Calculated properties

Li2YScC2 (#160) | r2SCAN | theoretical minimum direct band gap 1.16 eV
InNbO3 (#1), non-spin-polarized | r2SCAN | theoretical minimum direct band gap 1.26 eV
ZnIn2Ga2As4Te (#8) | HSE06 | theoretical minimum direct band gap 0.93 eV
Ta3SiO6 (#148) | r²SCANh | theoretical minimum direct band gap 1.78 eV | theoretical energy gap including spin-orbit interaction 1.63 eV | density 9.12 g cm⁻³ | E_hull (compound itself excluded from the hull) 156 meV/atom
Mg4CdS5 (I4/m) | HSE06 | theoretical minimum direct band gap 3.27 eV
In4SeS3 (#6) | HSE06 | theoretical minimum direct band gap 2.25 eV
LiTaSe2 (#166) | HSE06 | theoretical minimum direct band gap 1.91 eV | density 8.05 g cm⁻³ | E_hull (compound itself excluded from the hull) 23 meV/atom
Be5Te4S (#119) | HSE06 | theoretical minimum direct band gap 2.47 eV
RbCuTeSe3 (#19) | HSE06 | theoretical minimum direct band gap 1.50 eV | theoretical energy gap including spin-orbit interaction 1.27 eV
LiAlGe5 (#5) | HSE06 | theoretical minimum direct band gap 1.35 eV
GaS (#10) | HSE06 | theoretical minimum direct band gap 2.79 eV [expt.: GaS (P63/mmc): smallest direct gap 2.79 eV (powder, diffuse reflectance)]
AgTaTeO6 (#33) | HSE06 | theoretical minimum direct band gap 2.84 eV